We ran HISS on BiSnIn₂Cu [P3m1] (on the lattice of AuIn2SnBi) and found that its frequency of the lowest Γ-point optical mode (negative values denote imaginary frequencies) is 26.00 cm^-1.
We ran PBEsol on Pd₂HfAg [P4/mmm] and found that its ⟨ρλ⟩ (orientational average) is 14.47 10⁻¹⁶ Ω m², its ρ_0λ within the basal plane is 12.52 10⁻¹⁶ Ω m², its out-of-plane (c-axis) ρλ product is 21.04 10⁻¹⁶ Ω m² and its isotropic Poisson ratio (VRH) is 0.348.
When Fe2Ni3Pt [P4/mmm] is calculated with SevenNet-l3i5 (machine-learned potential), the bulk modulus B is 238 GPa.
When Zr₂Ta₃Sc [P6̄2m] is calculated with PET-OMat-S (machine-learned potential) (remark: without LO-TO splitting), the highest-frequency Γ mode without LO–TO splitting is 234 cm^-1.
When Zn₂In [C2/m] is calculated with PBEsol (remark: without LO-TO splitting), the highest-frequency Γ mode without LO–TO splitting is 142 cm^-1.
We ran r2SCAN+SOC on ZnRu₄La₂Si₃ [P4̄m2] and found that its DOS within ~0.2 eV of E_F is 0.422 states/eV per atom.
We ran r2SCAN on PdPt₃ [I4/mmm] (+3% biaxial strain in the (001) plane, other dimensions held) and found that its average nearest-neighbor distance ⟨d_NN⟩ is 2.817 Å, its shortest Pd–neighbor distance in the first coordination shell is 2.817 Å and its longest Pd bond length in the first coordination shell is 2.868 Å.
When CoTiSi [P4/nmm] (at 5 GPa) is calculated with r2SCAN, the DOS within ~0.2 eV of E_F is 0.728 states/eV per atom.
When ZnCaBr₂ [R3̄m] is calculated with PBEsol (remark: without LO-TO splitting), the highest-frequency Γ mode without LO–TO splitting is 235 cm^-1.
We ran PBEsol on MnCdTe₂ [Pmm2] (on the lattice of CdZnTe2) and found that its net magnetization is 1.2 μB/atom.
When ScNi₂Ge₂ [I4/mmm] is calculated with PBEsol, the elastic stiffness coefficient c33 is 217.0 GPa, the elastic stiffness coefficient c44 is 53.43 GPa, the Drude plasma energy ħω_p averaged over directions is 4.751 eV, the intraband plasma energy for polarisation parallel to the basal plane is 4.128 eV, the intraband plasma frequency ω_p (E ∥ c) is 5.800 eV and the ⟨ρλ⟩ (orientational average) is 9.283 10⁻¹⁶ Ω m².
When ordered InP₀.₂As₀.₈ [I4̄m2] (+2.4% biaxial strain in the (001) plane) is calculated with SevenNet-l3i5+D3(BJ) (machine-learned potential), the ΔE vs. the undeformed cell is 7.028 meV atom⁻¹ and the ⟨σ_∥⟩ (tension positive) is 1.664 GPa.
In experiments on RuN2 (Pnnm), a = 4.073, b = 4.888, c = 2.707 Å (on the paper's own axes). When marcasite-type RuN₂ (at 9 GPa) is calculated with PBEsol, the length of lattice vector a is 4.038 Å, the b is 4.822 Å, the unit-cell parameter c is 2.640 Å, the theoretical density is 8.342 g/cc, the average nearest-neighbor distance ⟨d_NN⟩ is 1.567 Å and the shortest Ru–neighbor distance in the first coordination shell is 2.023 Å.
We ran HSE06 on monoclinic NbInO₄ and found that its computed band gap is 4.8 eV.
When YScCu2O2Se2 [P4mm] is calculated with SevenNet-0+D3(BJ) (machine-learned potential), the modulus of rigidity (Hill average) is 28.75 GPa, the aggregate Young's modulus Y (VRH) is 79.06 GPa, the elastic stiffness coefficient c11 is 178.5 GPa, the elastic stiffness coefficient c12 is 82.10 GPa, the elastic stiffness coefficient c13 is 77.59 GPa and the elastic stiffness coefficient c33 is 131.1 GPa.
We ran PBEsol on CaB2SiO6 [R-3] (+2% biaxial strain in the (11-20) plane) and found that its frequency of the lowest Γ-point optical mode (negative values denote imaginary frequencies) is 171.2 cm^-1, its average high-frequency dielectric constant is 3.167 and its polarization-averaged long-wavelength refractive index is 1.780.